DFT results

We ran optB88-vdW on Ag₂Pd₃Zn (P4/mmm) and found that its mean atomic volume is 16 Å³/atom.
When Cu₃AsS₄ (P4̄3m) ((111) biaxial strain, ε = +2%) is calculated with r2SCAN+SOC, the mean atomic volume is 19 Å³/atom. Experimentally, unstrained Cu3AsS4 (Pmn21) has a volume of 18.46 Å³/atom (diffraction).
When SrCaZnGa (Amm2) is calculated with AM05, the mean atomic volume is 28 Å³/atom.
We ran MACE-MPA-0 (machine-learned potential) on ZrCr₂SiC₄ (P3m1) and found that its mean atomic volume is 12 Å³/atom.
We ran HSE06 on Ga₅AlAs₆ (C222) and found that its mean atomic volume is 23 Å³/atom.
When AgAlO₂ (silver aluminate) (P6₃/mmc) ((112̄0) biaxial strain, ε = +0.75%) is calculated with r2SCAN+D3(BJ), the mean atomic volume is 11 Å³/atom. Experimentally, unstrained AgAlO2 (P63/mmc) has a volume of 11.09 Å³/atom (diffraction).
We ran SevenNet-l3i5 (machine-learned potential) on KAgTe (P63/mmc) and found that its mean atomic volume is 33 Å³/atom.
When CaTe (calcium telluride) (P6₃/mmc) (+1.5% [11̄00] uniaxial strain) is calculated with vdW-DF3-opt1, the mean atomic volume is 32 Å³/atom. Experiment gives unstrained CaTe (Fm-3m) a volume of 31.93 Å³/atom (diffraction).